formula; symmetry; case; theory; result; experimental value
Rb2AuBr; R-3m; on the lattice of Rb2AuCl; revM11; computed band gap 7.20 eV; -
cubic BaTaO3; Pm-3m; -; PET-OMAD-S (machine-learned potential); bulk modulus 192 GPa; -
As2Se3; R-3m; +2.4% biaxial strain in the (0001) plane; N12-SX; computed smallest direct gap 0.747 eV; unstrained As2Se3 (phase not stated): smallest direct gap = 2.0 eV (single crystal, 300 K, optical absorption)
tetragonal Rb2ZnO2; I4/mmm; -; LDA; volume 21.1 Å³/atom; Rb2ZnO2 (P21/c): volume = 21.15 Å³/atom (diffraction)